Simulation summary

Compound  Symmetry  Case  Functional  Remark  Result  experimental value
CuAlO2  C2  -  MACE-MPA-0 (machine-learned potential)  doubtful; without LO-TO splitting  top zone-centre optical mode 750 cm⁻¹  CuAlO2 (rhombohedral delafossite, R-3m): highest zone-centre phonon 767.2 cm⁻¹ (Raman spectroscopy)
trigonal BAl₂Sb₂As  P3m1  -  r2SCAN+SOC  doubtful: it includes the strain energy of another functional's geometry  formation energy 0.19 eV/atom  -
tetragonal LaPtPb₂Si  I4mm  +2.4% [110] uniaxial strain, lateral dimensions fixed  LAK  -  average DOS within approximately ±0.2 eV of the Fermi level 0.277 states/eV per atom  -
LiScZr2O6  R3  -  DFT (r2SCAN)  -  effective mass of electrons 2.08 m_0  -
rhombohedral Ni₂CuIn₄  R3̄m  -  DFT (r2SCAN)  -  ρ 8.097 g/cm^3; average nearest-neighbor distance 2.554 Å; cell parameter a 4.194 Å; unit-cell edge length c 25.85 Å; mean bond length between the Cu site and its 8 nearest neighbours 2.677 Å  -
tetragonal Mn₆CoNi₃  P4mm  -  DFT-PBEsol  doubtful  magnetization M 0.54 μ_B/atom  -
tetragonal Mn₃Fe₃Co₂Ni₂  P4mm  biaxially strained by -1.5% in the (001) plane  SOGGA  doubtful  average DOS within approximately ±0.2 eV of the Fermi level 1.357 states/eV per atom; spin polarization P close to the Fermi level 15.65 %; maximum local spin moment 2.214 μ_B  -
CdSn2Se3  Immm  -  DFT (r2SCAN)  -  average DOS within approximately ±0.2 eV of the Fermi level 0.047 states/eV per atom  -
tetragonal CaReSb₂  P4/nmm  -  DFT-PBEsol  -  V/N 23.3 Å³/atom  -
monoclinic SnTiBr₆  C2/m  constrained to the SnZrBr₆ lattice  rev-vdW-DF2  -  bulk modulus K 12 GPa  -
rhombohedral SrVSb₂  R3̄m  -  revTPSS  -  magnetization M 0.39 μ_B/atom  -
monoclinic ZrNb₂Si₃Ge₃  C2  -  DFT (r2SCAN)  -  average DOS within approximately ±0.2 eV of the Fermi level 0.223 states/eV per atom  -